At the GGA-PBEsol level, Sn3S2Se [P-3m1] shows an elastic stiffness constant C44 of 51.94 GPa, a ν (Hill average) of 0.266, a longitudinal sound velocity v_l (polycrystalline) of 4.285 km/s, a v_t (polycrystal) of 2.420 km/s and a Debye temperature from elastic wave velocities of 275.7 K.

At the DFT-LDA level, BaSrNbZrO6 [Pmmm] (remark: doubtful: it includes the strain energy of another functional's geometry) shows a heat of formation of -3.41 eV per atom.

At the PET-MAD-S 1.6 (machine-learned potential) level, WMoSe6 [P4/mmm] shows a V/N of 29.3 Å³ per atom.

At the LDA (VWN) level, hexagonal InS (indium(II) sulfide) [P6₃/mmc] (NiAs-type before relaxation) shows a DOS at E_F of 0.315 states/eV per atom and an average band velocity magnitude at E_F of 7.401 10⁵ m/s.

At the PBE0@PBE level, Ge3SiO8 [Cmmm] (+1.5% biaxial strain in the (100) plane, other dimensions held) shows a calculated electronic band gap of 4.01 eV.

According to rev-vdW-DF2, W2Mo2Se3Te5 [P3m1] (+2% uniaxial strain along [0001]) has an average lateral strain of -0.116 %.

At the GGA-PBE level, α-tungstia [P4/nmm] shows a heat of formation of -2.16 eV per atom. Experiment gives WO3 (P21/c) a formation enthalpy of -201.45 kcal/mol (298 K, yellow form).

According to PET-OMat-S (machine-learned potential), rhombohedral TlAlPAs [R3m] has a V/N of 25.9 Å³ per atom.

According to GGA-PBE, Zr2CrSi6 [C222] (on the lattice of Ti2CrSi6) has a nearest-neighbor distance averaged over all atoms of 2.470 angstrom and a Zr-site bond length averaged over the 10 nearest neighbours of 2.651 angstrom.

At the MACE-MPA-0 (machine-learned potential) level, trigonal MoIrAgCu [P3m1] shows an incompressibility of 154 GPa.

At the MACE-MPA-0 (machine-learned potential) level, rhombohedral In₃AlN₄ [R3m] shows a V/N of 14.7 Å³ per atom.

At the non-SCC DFTB (tight binding) level, low cristobalite (silicon(IV) oxide) shows a V/N of 13.5 Å³ per atom. When SiO2 (P41212) is measured, the volume is 14.36 Å³/atom (301 K, diffraction).

According to r2SCAN+rVV10, tetragonal MgSnSe₂ [P4/mmm] has an elastic stiffness constant C33 of 139.6 GPa, an elastic stiffness constant C44 of 24.24 GPa, a ν (Hill average) of 0.258, a longitudinal sound velocity v_l (polycrystalline) of 4.534 km/s, a v_t (polycrystal) of 2.589 km/s and a Debye temperature from elastic wave velocities of 297.3 K.

According to r2SCAN+rVV10, monoclinic W₂Mo₂Se₇Te [Cm] (-0.75% (100) biaxial strain) has a V/N of 21.1 Å³ per atom.

At the GFN1-xTB (tight binding) level, w-boron nitride shows a lowest optical phonon frequency at Γ (imaginary shown as negative) of 455.8 cm⁻¹.

At the r²SCAN level, orthorhombic BiP₃Se₂Te₄ [Imm2] (2 GPa) shows a V/N of 24.7 Å³ per atom.

According to PBE+D3(BJ), InGaS2 [P-6m2] (-2.25% uniaxial strain along [1-100]) has a calculated E_g^dir of 1.173 eV.

According to PBE+U, cubic Rb₃GdCl₆ [Fm-3m] has an a-axis lattice constant of 11.57 angstrom.

At the AM05+SOC level, ZnTe [F-43m] shows a calculated E_g^dir of 1.039 eV. In the lab, ZnTe (F-43m) shows a band gap of 2.3 eV (300 K).

According to GGA-PBEsol, monoclinic InGaO₃ [C2/m] has a heat of formation of -1.73 eV per atom.

According to revPBE, cubic ScRuZn₂ [Fm-3m] has a V/N of 15.8 Å³ per atom.

At the SevenNet-0 (machine-learned potential) level, beta-YPS [C2/m] shows a heat of formation of -3.26 eV per atom.

At the GGA-PBEsol level, rhombohedral Ga₂PSb [R3m] shows a DOS within ~0.2 eV of E_F of 0.042 states/eV per atom.

At the r²SCAN level, hexagonal NbW₂C₃ [P6₃/mmc] shows a heat of formation of -0.14 eV per atom.